Calculated properties

According to PBEsol+U+SOC, tetragonal GdCoPb5 (P4/mmm, no. 123) has a calculated band-gap energy of 0.00 eV.

At the rigid-ion Morse (force field) level, orthorhombic ordered Ba0.5Sr0.5TiO3 (Pmm2, no. 25) (remark: doubtful) shows a mean atomic volume of 12.4 Å³ per atom.

According to optB88-vdW, trigonal MnCo3Ga2 (P-3m1, no. 164) (pressure: 1.5 GPa) has a net spin moment of 0.73 μ_B/atom.

According to HSE, ilmenite-type zinc metatitanate (R-3, no. 148) has a length of lattice vector a of 5.073 angstrom, a lattice parameter c of 13.93 angstrom, a ρ_calc of 5.173 g/cc, a mean nearest-neighbour (NN) spacing of 1.900 angstrom, a d_min(O–first shell) of 1.867 angstrom and a longest O bond length in the first coordination shell of 2.245 angstrom. Measurements on it find a = 5.077, c = 13.92 Å (ecandrewsite (ilmenite type), powder) and a density of 5.16 g/cm³.

At the SOGGA level, tetragonal Co4Si5 (I4/mmm, no. 139) (remark: doubtful: it includes the strain energy of another functional's geometry) shows a heat of formation of -0.30 eV/atom.

At the GGA-PBEsol level, orthorhombic RbHg2InTe4 (I222, no. 23) shows a harmonic average of the effective mass of holes over crystal directions of 0.868 m_e, an isotropic shear modulus μ (Hill approximation) of 7.78 GPa, a modulus of elasticity (Hill average) of 19.94 GPa, a Poisson's ratio from the Hill-averaged bulk and shear moduli of 0.282 and an isotropic aggregate V_P of 2.025 km s⁻¹.

At the TM level, rhombohedral MgLa2TiO6 (R-3, no. 148) shows a mean atomic volume of 12.1 Å³ per atom. As measured, MgLa2TiO6 (P21/c) has a volume of 12.10 Å³/atom (diffraction).

According to GGA-PBEsol, trigonal Zr2RhCu3Al2 (P3m1, no. 156) has a mean atomic volume of 15.4 Å³ per atom.